Al4Te2SeS (P3m1); PBE+D3(BJ); lowest zone-center optical phonon frequency (negative if imaginary) 21.44 cm^-1
MoCrS4 (P-6m2), +1.2% biaxial strain in the (0001) plane; PBE+D3(BJ); lowest zone-center optical phonon frequency (negative if imaginary) 36.81 cm^-1
rutile titanium dioxide (P4_2/mnm), +3.6% shear strain between [110] and [001]; rigid-ion Morse (force field); lowest zone-center optical phonon frequency (negative if imaginary) 224.2 cm^-1
AgCoO2 (R-3m), +1.5% uniaxial strain along [0001]; r²SCAN; lowest zone-center optical phonon frequency (negative if imaginary) 86.88 cm^-1
Al5P4As (I-4); PBEsol; lowest zone-center optical phonon frequency (negative if imaginary) 134.1 cm^-1; mean high-frequency relative permittivity 8.540; polarization-averaged long-wavelength refractive index 2.922
Mg4S2SeTe (Cmmm); PET-OMAD-S (machine-learned potential); lowest zone-center optical phonon frequency (negative if imaginary) 45.30 cm^-1
Ge2SnTiO6 (P4/mmm); PBE; lowest zone-center optical phonon frequency (negative if imaginary) -256.9 cm^-1
LaCoO2Se (Pmm2); CHGNet 0.3.0 (machine-learned potential) (remark: doubtful: it relaxed to a cell whose proportions differ from the given one's by over 8%); lowest zone-center optical phonon frequency (negative if imaginary) 44.37 cm^-1
trigonal barium disilicide, +4.5% shear strain between [11-20] and [0001]; MACE-MPA-0 (machine-learned potential); lowest zone-center optical phonon frequency (negative if imaginary) 115.3 cm^-1
ScPb2TaO6 (Pmm2); SevenNet-l3i5 (machine-learned potential); lowest zone-center optical phonon frequency (negative if imaginary) -65.24 cm^-1
Zr2SbN2 (I4/mmm), at 2 GPa; LDA; lowest zone-center optical phonon frequency (negative if imaginary) 49.30 cm^-1
K3TaNb2O9 (P4/mmm); PBEsol; lowest zone-center optical phonon frequency (negative if imaginary) -178.9 cm^-1
rock-salt NaF (Fm-3m), +2% uniaxial strain along [110]; vdW-DF-cx; lowest zone-center optical phonon frequency (negative if imaginary) 231.9 cm^-1
Al3In (I4/mmm); r²SCAN; lowest zone-center optical phonon frequency (negative if imaginary) 132.8 cm^-1
rhombohedral lanthanum aluminate, +2% uniaxial strain along [0001]; PBEsol; lowest zone-center optical phonon frequency (negative if imaginary) -58.64 cm^-1; mean high-frequency relative permittivity 4.760; vs experimental value: unstrained LaAlO3 (perovskite, R-3c): electronic permittivity = 4.51 (single crystal, FTIR reflectivity with factorized TO-LO fit)
Cd2PI (R3m), -1% biaxial strain in the (0001) plane; PET-OMat-S+D3(BJ) (machine-learned potential); lowest zone-center optical phonon frequency (negative if imaginary) 29.11 cm^-1
ScAlGa2O6 (Cm); MACE-MPA-0 (machine-learned potential); lowest zone-center optical phonon frequency (negative if imaginary) 91.68 cm^-1
NbRhCoAg (Pmmm); MACE-MPA-0 (machine-learned potential); lowest zone-center optical phonon frequency (negative if imaginary) 63.45 cm^-1
PbZnTe2, atomically thin sheet, +0.5% biaxial strain in its plane; AM05; lowest zone-center optical phonon frequency (negative if imaginary) 18.60 cm^-1
SnSiO4 (Cc); MACE-MPA-0+D3(BJ) (machine-learned potential); lowest zone-center optical phonon frequency (negative if imaginary) 32.44 cm^-1
Y2Sc2InN5 (R3m); PET-OMat-S (machine-learned potential); lowest zone-center optical phonon frequency (negative if imaginary) 81.85 cm^-1
Ga2AlP2As (Imm2); GFN1-xTB (tight binding); lowest zone-center optical phonon frequency (negative if imaginary) 78.98 cm^-1
Al8P3NAs4 (R3m); PBEsol; lowest zone-center optical phonon frequency (negative if imaginary) 66.60 cm^-1
Cu2ScAlO4 (C2/m); MACE-MPA-0 (machine-learned potential); lowest zone-center optical phonon frequency (negative if imaginary) 92.08 cm^-1
RbOH (Cmcm), -1% biaxial strain in the (001) plane; PET-OMat-S+D3(BJ) (machine-learned potential); lowest zone-center optical phonon frequency (negative if imaginary) -221.7 cm^-1
CaHCl (calcium hydride chloride) (P4/nmm), on the lattice of SrHCl; PBE; lowest zone-center optical phonon frequency (negative if imaginary) 57.92 cm^-1; mean high-frequency relative permittivity 3.549; polarization-averaged long-wavelength refractive index 1.884; birefringence (n_e − n_o) -0.030
β-silicon nitride, at 5 GPa; SevenNet-l3i5 (machine-learned potential); lowest zone-center optical phonon frequency (negative if imaginary) 158.0 cm^-1
MnTiO4 (Cmmm); MACE-MPA-0 (machine-learned potential) (remark: not the ground state); lowest zone-center optical phonon frequency (negative if imaginary) 46.44 cm^-1
BiSbSe3, atomically thin sheet; PET-OMAD-S+D3(BJ) (machine-learned potential); lowest zone-center optical phonon frequency (negative if imaginary) 46.46 cm^-1
hcp Au (P63/mmc); LDA; lowest zone-center optical phonon frequency (negative if imaginary) 47.42 cm^-1
sphalerite (zinc sulfide), -2.4% biaxial strain in the (001) plane; PBE; lowest zone-center optical phonon frequency (negative if imaginary) 271.2 cm^-1
Sr2BiTaO6 (P4/mmm); SevenNet-0 (machine-learned potential); lowest zone-center optical phonon frequency (negative if imaginary) -222.1 cm^-1